Compound; Space group; System; Functional; Remark; Result; measured
Mg6SSe5; P31m; -; DFT-r2SCAN; -; "hole mass (harmonic mean over directions) 0.655 m_e; shear modulus (Hill average) 18.07 GPa; Young's modulus (Hill average) 48.58 GPa; elastic constant C11 78.22 GPa; elastic constant C12 43.05 GPa; elastic constant C13 36.38 GPa"; -
triclinic Ag3AsO4 (trisilver arsenate); P-1, no. 2; V_{O} (q = 0) defect (site 3 of 4), calculated in a cell of 32 atoms; GW (G₀W₀@r2SCAN); -; "calculated widest gap near the Fermi level 1.934 eV; calculated gap between filled and empty levels 1.934 eV"; undoped Ag3AsO4 (P-43n): band gap = 1.6 eV (powder)
rhombohedral Ru3Ir3Co; R3m, no. 160; (11-20) surface plane, film thickness 4.0 Å; DFT-PBEsol; -; "density of states within about 0.2 eV of the Fermi level 1.284 states/eV per atom; spin polarisation near the Fermi level -12.93 %; largest spin moment on one atom 1.746 μB"; -
tetragonal TiTaV2Ge2; P4mm, no. 99; Pb_{Ta} defect, substitution level 1/4; DFT-PBEsol; -; substitution energy 4.04 eV; -
orthorhombic CsAuTe; Pmma, no. 51; Au_{Cs} (q = 0) defect, calculated in a cell of 24 atoms; evGW0@PBEsol; -; "calculated widest gap near the Fermi level 2.381 eV; calculated gap between filled and empty levels 2.381 eV"; -
monoclinic SrAgCrTe3; P21/m, no. 11; -; DFT-PBEsol; -; net magnetic moment 0.50 μB/atom; -
rhombohedral Pd2NiSn4; R-3m, no. 166; (10-11) surface plane, film thickness 14.4 Å; DFT-PBEsol; -; work function 4.38 eV; -
tetragonal MgSc2Ni; P4/mmm, no. 123; (1 1 0) surface plane, film thickness 9.0 Å; DFT-HSE06; -; calculated band gap 0.00 eV; -
rhombohedral Ti5Al2N3; R-3m, no. 166; Al_{Ti} (q = 0) defect (site 2 of 3), calculated in a cell of 40 atoms; DFT-r2SCAN; -; "mean outward shift of the defect site's first shell of neighbours -0.039 Å; largest shift of a host atom 0.039 Å"; -
purple plague (gold dialuminide); Fm-3m, no. 225; Ga_{Au} defect, with 12.5% gallium; DFT-r2SCAN; -; density of states within about 0.4 eV of the Fermi level 0.247 states/eV per atom; -
orthorhombic Al3PAs2; Cmc21, no. 36; (1 1 0) surface plane, film thickness 11.9 Å; TPSS; -; electron affinity 3.76 eV; -
rhombohedral HfTi3C2N2; R-3m, no. 166; -; HSE12; -; density of states within about 0.4 eV of the Fermi level 0.238 states/eV per atom; -
monoclinic TiS3 (titanium trisulphide); P21/m, no. 11; Y_{Ti} defect, substitution level 1/8; DFT-PBEsol; doubtful: it includes the strain energy of another functional's geometry; substitution energy -0.14 eV; -
tetragonal Pu3Al; P4mm, no. 99; Ge_{Al} defect, substitution level 1/8; DFT-PBEsol; -; "lattice constant a 4.556 Å; lattice constant c 3.767 Å; mean distance from the doped site to its 12 nearest neighbours 3.075 Å; change in volume per atom 0.029 %"; -
Zr3AlC; Cmcm; -; BEEF-vdW; -; density of states within about 0.4 eV of the Fermi level 0.715 states/eV per atom; -
tetragonal Y8InSe4; I4/m, no. 87; (1 0 1) surface plane, film thickness 3.8 Å; DFT-PBEsol; -; density of states within about 0.2 eV of the Fermi level 1.513 states/eV per atom; -
monoclinic La6PtSe5; C2/m, no. 12; V_{Se} (q = 0) defect (site 3 of 3), supercell size: 36 atoms, reference: pure elements; DFT-r2SCAN; -; formation energy 5.21 eV; -
hexagonal Ta4Al3; P6/mmm, no. 191; vanadium substitutional on Ta (8-fold site), substitution level 1/16; r2SCAN+D3(BJ)+SOC; -; density of states within about 0.4 eV of the Fermi level 0.707 states/eV per atom; -
Ga8P5As3; R3m; neutral As-on-Ga antisite (site 2 of 8), 48-atom cell, from the pure elements; BEEF-vdW; doubtful: it includes the strain energy of another functional's geometry; formation energy 2.43 eV; -
tetragonal Rh3Pt; P4/mmm, no. 123; (1 1 0) surface plane, film thickness 7.6 Å; DFT-r2SCAN; -; "mean distance to the nearest neighbour 2.642 Å; distance between the film's outermost nuclei 5.680 Å; shortest distance between two atoms 2.606 Å"; -
rhombohedral YZr2Cu9; R-3m, no. 166; V_{Cu} (q = 0) defect (site 1 of 3), supercell size: 36 atoms, reference: pure elements; DFT-PBEsol; -; formation energy 1.95 eV; -
rhombohedral Mg3TiTa3N8; R-3m, no. 166; V_{N} (q = 0) defect (6-fold site), supercell size: 30 atoms, reference: pure elements; DFT-HSE06; doubtful: it includes the strain energy of another functional's geometry; formation energy 3.68 eV; -
tetragonal CaFePN; P4/nmm, no. 129; (1 0 0) surface plane, film thickness 5.4 Å; DFT-PBEsol; -; net magnetic moment 0.30 μB/atom; -
trigonal Pd2TeSe6; P-31m, no. 162; -; DFT-PBEsol; -; density of states within about 0.4 eV of the Fermi level 0.480 states/eV per atom; -
tetragonal Ba4Al; I4/m, no. 87; -; DFT-r2SCAN; -; density of states within about 0.4 eV of the Fermi level 1.005 states/eV per atom; -
hexagonal La2Ni2SbP; P-6m2, no. 187; -; DFT-r2SCAN; -; "lattice constant a 4.212 Å; lattice constant c 8.421 Å"; -
4Hb-tantalum disulphide; -; isolated sheet, 2-layer stack; rMS-RPBEl; -; density of states within about 0.2 eV of the Fermi level 0.592 states/eV per atom; -
monoclinic Ni2Cu; C2/c, no. 15; (1 1 0) surface plane, film thickness 10.7 Å; DFT-r2SCAN; -; net magnetic moment 0.42 μB/atom; -
orthorhombic Mg2NiS4; Imma, no. 74; -; PBEsol+DMFT; -; calculated band gap 0.00 eV; -
KAcCl4; P4/mmm; Cs substituting for K, 1 in 4; DFT-r2SCAN; -; "lattice constant a 5.012 Å; lattice constant c 7.600 Å; mean distance from the doped site to its 8 nearest neighbours 3.354 Å; change in volume per atom 3.597 %"; -
rhombohedral AuCoS2; R-3m, no. 166; (11-20) surface plane, film thickness 10.0 Å; DFT-r2SCAN; -; ionization energy 5.76 eV; -
triclinic Ca2NiTe4O10Cl2; P-1, no. 2; V_{O} (q = 0) defect (site 5 of 5), supercell size: 38 atoms, reference: pure elements; DFT-HSE06; -; formation energy 3.26 eV; -